DFT results

| Compound | Symmetry | Case | experiment | Theory | Remark | Result |
|---|---|---|---|---|---|---|
| FeCoNi (100) | #107 | 6.2 Å film | - | GGA-PBE | - | average DOS within approximately ±0.2 eV of the Fermi level 1.032 states/eV per atom; near-E<sub>F</sub> spin polarization -68.97 %; maximum local spin moment 2.894 μB |
| cubic CaTiO3 | Pm-3m | - | CaTiO3 (Pnma): volume = 11.18 Å³/atom (298 K, diffraction) | r²SCAN | - | V/N 11.4 Å³/atom |
| cubic Laves phase HfW<sub>2</sub> | - | Hf<sub>W</sub><sup>0</sup>, 24-atom cell | - | GGA-PBEsol | - | average DOS within approximately ±0.4 eV of the Fermi level 0.511 states/eV per atom |
| BiSbSe3 | R3m | sheet, 3 layers | - | MS2 | doubtful | electron affinity (EA) 4.94 eV |
| ZrTiSi<sub>4</sub> (110) | #22 | 6.4 Å film | - | GGA-PBEsol | - | avg. NN distance r<sub>NN</sub> 2.498 Å; distance between the top and bottom atomic planes of the slab 5.617 Å; separation of the closest pair of atoms 2.431 Å |
| GeSi<sub>5</sub>N<sub>8</sub> | #6 | Li<sub>i</sub><sup>0</sup>, 28-atom cell | - | mBJ | - | calculated largest E<sub>g</sub> near the Fermi energy 5.223 eV; calculated gap between the highest occupied and lowest unoccupied levels 0.000 eV |
| CuPt-ordered GaAlAs<sub>2</sub> (11-20) | - | 4.0 Å film | - | BLYP | doubtful: it includes the strain energy of another functional's geometry | surface energy 0.39 J/m² |
| ScGaO<sub>3</sub> | #12 | - | - | SevenNet-0 (machine-learned potential) | - | bulk modulus B<sub>0</sub> 138 GPa |
| TaAl (010) | #65 | 14.8 Å film | - | GGA-PBE | - | avg. NN distance r<sub>NN</sub> 2.797 Å; distance between the top and bottom atomic planes of the slab 12.61 Å; separation of the closest pair of atoms 2.745 Å |
| LiMg<sub>2</sub>Pt (110) | #225 | 9.0 Å film | - | GGA-PBE | doubtful: it includes the strain energy of another functional's geometry | surface energy 1.05 J/m² |
| IrSnO<sub>4</sub> (100) | #65 | 13.3 Å film | - | GGA-PBE | - | calculated electronic band gap 0.00 eV |
| rutile TiO2 | P42/mnm | (100) surface, 11.5 Å film | TiO2 (P42/mnm): ionisation energy = 7.67 eV (single crystal, (110) face, UPS work function plus XPS valence-band edge) | rSCAN | - | IP 8.08 eV |
| CoFe<sub>2</sub> | #65 | - | - | LDA | doubtful | average DOS within approximately ±0.2 eV of the Fermi level 0.568 states/eV per atom |
| SnGeSe<sub>2</sub> | #26 | freestanding sheet, 1 layer | - | rev-vdW-DF2 | doubtful | electron affinity (EA) 3.85 eV |
| HfGa<sub>2</sub> (001) | #141 | 6.3 Å film | - | GGA-PBEsol | - | workfunction 4.13 eV |
| GeSiO<sub>4</sub> (001) | #4 | 14.1 Å film | - | HSE06@PBE | - | calculated lowest direct band-gap energy E<sub>dir</sub> 4.585 eV |
| CoNiCu2Al6 | P3m1 | (11-20) surface, 8.1 Å film | - | r²SCAN | - | workfunction 4.72 eV |
| Hf2Pd | I4/mmm | (110) surface, 4.6 Å film | - | GGA-PBE | - | workfunction 3.96 eV |
| Ca<sub>3</sub>MnO<sub>4</sub> (010) | #12 | 8.3 Å film | - | PBE+U | - | total magnetic moment per atom 0.62 μ_B/atom |
| δ-Ni<sub>2</sub>Al<sub>3</sub> | #164 | - | - | GGA-PBE | - | V/N 13.9 Å³/atom |
| CaMg3F8 | Immm | - | - | PET-MAD-S 1.6+D3(BJ) (machine-learned potential) | - | ΔH<sub>mix</sub> relative to MgF<sub>2</sub> (P42/mnm) and CaF<sub>2</sub> (P42/mnm) 34.31 meV per atom |
| Pt<sub>2</sub>Al<sub>3</sub> | #164 | O<sub>i</sub><sup>0</sup>, 30-atom cell, Pt-rich | - | TPSS | doubtful: it includes the strain energy of another functional's geometry | formation enthalpy -1.15 eV |
| PdAu (11-20) | #187 | 7.0 Å film | - | EAM (force field) | - | surface energy 1.42 J/m² |
| TaSnTe<sub>4</sub> | #10 | freestanding sheet, 1 layer | - | rVV10 | doubtful | average DOS within approximately ±0.2 eV of the Fermi level 0.344 states/eV per atom |
| Mg<sub>5</sub>Pb | #189 | Zn<sub>Mg</sub> (next to 10 Mg and 2 Pb), 1 in 30 | - | GGA-PBEsol | - | a 5.587 Å; unit cell dimension c 5.163 Å; mean dopant-site bond length (CN = 12) 3.168 Å; per-atom volume change ΔV/V<sub>0</sub> -1.050 % |
| ZrTi<sub>3</sub> | #194 | - | - | GGA-PBEsol | - | average DOS within approximately ±0.2 eV of the Fermi level 1.148 states/eV per atom |
| ScInN2 | P3m1 | - | - | GGA-PBEsol | - | effective mass of electrons 0.20 mₑ |
| Sc<sub>2</sub>AlN<sub>3</sub> | #164 | Vac<sub>Al</sub><sup>0</sup>, 24-atom cell | - | LDA | doubtful | net spin magnetization integrated over the cell 0.333 μB; maximum local spin moment 0.056 μB |
| Cd<sub>3</sub>SeTe<sub>2</sub> | #5 | Te<sub>Cd</sub><sup>0</sup> (next to 2 Se and 2 Te), 24-atom cell, from the pure elements | - | GGA-PBEsol | - | formation enthalpy 1.72 eV |
| Co<sub>5</sub>Pd<sub>2</sub> | #12 | - | - | GGA-PBE | - | average DOS within approximately ±0.4 eV of the Fermi level 1.083 states/eV per atom; near-E<sub>F</sub> spin polarization -67.19 %; maximum local spin moment 1.855 μB |
| NaTaO3 | R3c | - | NaTaO3 (perovskite, Pnma): band gap = 4.0 eV (powder, solid-state synthesis at 850 °C) | PBE0@PBE | - | calculated lowest direct band-gap energy E<sub>dir</sub> 5.316 eV |
| HfTa<sub>3</sub> (010) | #65 | 9.5 Å film | - | GGA-PBE | doubtful: it includes the strain energy of another functional's geometry | surface energy 2.01 J/m² |